Calculated properties

Task: estimate the DFT (LDA) result for cubic ordered Cs₀.₇₅Na₀.₂₅Cl [Pm-3m, cubic].
Answer: incompressibility 20 GPa

Q: What does DFT-r2SCAN give for tetragonal PtRhCu₂ [I4/mmm, tetragonal]?
A: The incompressibility is 213 GPa.

Task: estimate the DFT-PBEsol result for GaAlP2 [P3m1] (-2% biaxial strain in the (0001) plane).
Answer: incompressibility 97 GPa

Task: estimate the DFT-PBEsol result for B1 KI.
Answer: incompressibility 12 GPa
When it is measured, the bulk modulus is 11.7 GPa.

Q: What does DFT-r2SCAN give for tetragonal MoTiC [I-4m2, tetragonal]?
A: The incompressibility is 204 GPa.

Q: What does DFT-PBEsol give for W5Nb3 [R32]?
A: The incompressibility is 261 GPa.

Task: estimate the DFT-PBEsol result for Li2CuSn [F-43m].
Answer: incompressibility 59 GPa

Task: estimate the DFT-PBEsol result for wurtzite AlN [P63mc] (+1.2% uniaxial strain along [1-100]).
Answer: incompressibility 197 GPa
In experiments on unstrained AlN (wurtzite, P63mc), the bulk modulus is 208 GPa.

Q: What does DFT-PBEsol give for rutile-type SiO₂ (+2% [100] uniaxial strain)?
A: The incompressibility is 278 GPa.
In experiments on unstrained SiO2 (stishovite, P42/mnm), the bulk modulus is 316 GPa (adiabatic).

Q: What does DFT-PBEsol give for cubic SnAgLi₂ [F-43m, cubic]?
A: The incompressibility is 54 GPa.

Q: What does DFT-r2SCAN give for cubic AgMo₃ [Pm-3n, cubic]?
A: The incompressibility is 238 GPa.

Q: What does DFT-PBEsol give for CaMg3S4 [Pm-3m]?
A: The incompressibility is 73 GPa.

Task: estimate the PET-OMat-S (machine-learned potential) result for tetragonal AlRhRuNb [P4mm, tetragonal].
Answer: incompressibility 205 GPa

Task: estimate the DFT-PBE result for CsCl-type AgCd.
Answer: incompressibility 76 GPa

Task: estimate the DFT-PBE result for Na [Im-3m].
Answer: incompressibility 8 GPa
When Na (Im-3m) is measured, the bulk modulus is 6.8 GPa (experimental value quoted from Kittel's table).

Task: estimate the DFT-r2SCAN result for tetragonal Ti₃NbN₄ [P4/mmm, tetragonal].
Answer: incompressibility 303 GPa

Q: What does PET-MAD-S 1.6 (machine-learned potential) give for rhombohedral TiNbN₂ [R3m, rhombohedral]?
A: The incompressibility is 211 GPa.

Task: estimate the PET-OMAD-S (machine-learned potential) result for rock-salt HfN (under 3 GPa).
Answer: incompressibility 264 GPa
When HfN (Fm-3m) at ambient pressure is measured, the bulk modulus is 260 GPa.

Q: What does DFT-PBEsol give for tetragonal HfSiS₄ [I4₁/amd, tetragonal]?
A: The incompressibility is 95 GPa.

Task: estimate the DFT-PBEsol result for trigonal GaYN₂ [P3m1, trigonal] (biaxially strained by -0.75% in the (11-20) plane).
Answer: incompressibility 133 GPa

Q: What does DFT-PBEsol give for orthorhombic NbTaCN [Pmm2, orthorhombic]?
A: The incompressibility is 322 GPa.

Task: estimate the DFT-r2SCAN result for CsCl-type CuY.
Answer: incompressibility 75 GPa
As measured, CuY (Pm-3m) has a bulk modulus of 70.5 GPa (single crystal, from single-crystal elastic constants).

Task: estimate the DFT-PBEsol result for trigonal Mg₂LaGe₂ [P-3m1, trigonal].
Answer: incompressibility 57 GPa

Task: estimate the DFT-PBEsol result for BeH2 [P3121].
Answer: incompressibility 31 GPa

Task: estimate the DFT (LDA) result for NaCl-type SrO.
Answer: incompressibility 105 GPa
Experimentally, it has a bulk modulus of 88 GPa (ultrasonics).

Q: What does DFT-PBEsol give for rock-salt RbI?
A: The incompressibility is 11 GPa.
In experiments on it, the bulk modulus is 10.5 GPa (rocksalt, 298 K, isothermal, from compiled compressibilities).

Q: What does DFT-PBEsol give for cubic GaSb (under 8 GPa)?
A: The incompressibility is 87 GPa.
In experiments on GaSb (F-43m) at ambient pressure, the bulk modulus is 56.35 GPa (298 K, ultrasonic wave velocities).

Task: estimate the PET-OMAD-S (machine-learned potential) result for cubic OsRu₃Si₄ [Im-3m, cubic].
Answer: incompressibility 258 GPa

Task: estimate the PET-OMAD-S (machine-learned potential) result for tetragonal In₂NP [P-4m2, tetragonal].
Answer: incompressibility 91 GPa

Q: What does PET-OMAD-S (machine-learned potential) give for alpha-CsCl [Pm-3m, cubic] (under 4.5 GPa)?
A: The incompressibility is 40 GPa.
Measurements on CsCl (Pm-3m) at ambient pressure find a bulk modulus of 18.2 GPa (295 K, average of room-temperature measurements in Landolt-Börnstein).

Q: What does PET-OMAD-S (machine-learned potential) give for cubic Ag₂Na [Fd-3m, cubic]?
A: The incompressibility is 55 GPa.

Task: estimate the DFT-PBEsol result for AlB2-type HfB₂.
Answer: incompressibility 266 GPa
In experiments on HfB2 (P6/mmm), the bulk modulus is 210 GPa (298 K, derived from measured Young's and shear moduli; common value for TiB2, ZrB2 and HfB2).